hybrid DFT (HSE06) predicts that santarosaite (CuB₂O₄) has a volume of 8.8 Å³/atom. In the lab, CuB2O4 (I-42d) shows a volume of 8.82 Å³/atom (diffraction).
PBE0 predicts that scheelite SrWO4 (I41/a) has a volume of 14.8 Å³/atom.
revPBE gives Heusler Ru₂TiSn a volume of 15.8 Å³/atom.
B3LYP predicts that Fe2 Ga1 Mn1 (Fm3̄m) has a volume of 14.1 Å³/atom.